Formula; Space group; System; Functional; Average volume per atom [Å³/atom]; experimental value
La₂Rh₄CoNiB₂; I4/mmm, #139; -; r2SCAN; 14.8; -
CeFe₂Si₂; I4/mmm, #139; -; r2SCAN; 15.1; -
Al₄N₃P; Pm, #6; biaxially strained by +1.5% in the (001) plane; LDA; 12.4; -
tetragonal SiS2; I-42d; -; PET-OMAD-S (machine-learned potential); 21.8; volume 21.34 Å³/atom (diffraction)